| Crystal | Symmetry | System | Theory | Remark | Result | experiment |
|---|---|---|---|---|---|---|
| SrBe(AsO4)F | Cc | - | G0W0 from r2SCAN | - | computed Eg (G0W0) 7.91 eV | - |
| La2Ti3O9 | C2/m | - | G0W0 from r2SCAN | - | computed Eg (G0W0) 3.79 eV | - |
| Ca2SbH | P4/nmm, #129 | - | G0W0 for the filled bands (from r2SCAN, with r2SCAN's spin-orbit coupling) | - | computed Eg (G0W0) 1.45 eV; width of the uppermost valence-band manifold from G0W0 2.89 eV; computed G₀W₀ quasiparticle gap less the width of the topmost group of valence bands -1.45 eV | - |
| CsSbF6 | R-3, #148 | - | G0W0 from r2SCAN | - | computed Eg (G0W0) 10.50 eV | - |
| fergusonite SmNbO4 | - | - | G0W0 from r2SCAN | 4f levels left out | computed Eg (G0W0) 5.74 eV | band gap = 4.95 eV (monoclinic fergusonite, powder, UV-vis diffuse reflectance) |
| Ba(BF4)F | Pmn21, #31 | - | G0W0 from r2SCAN | - | computed Eg (G0W0) 12.36 eV | - |
| Al4CON2 | I-42m, #121 | - | G0W0 from r2SCAN | - | computed Eg (G0W0) 3.70 eV | - |
| Cs3ScV2O8 | P-3m1, #164 | atoms: as cut | G0W0 from r2SCAN | - | computed Eg (G0W0) 5.52 eV | - |
| AlGeTe | R-3m, #166 | - | G0W0 from r2SCAN | - | computed Eg (G0W0) 1.31 eV | - |
| BaPbSi2O6 | Cmcm, #63 | - | G0W0 from r2SCAN | - | computed Eg (G0W0) 6.35 eV | - |
| Na4(AsO4)(OH) | Pnma | atoms: as cut | G0W0 from r2SCAN | - | computed Eg (G0W0) 7.41 eV | - |
| K4P2O7 | P63/mmc, #194 | - | G0W0 from r2SCAN | - | computed Eg (G0W0) 7.16 eV | - |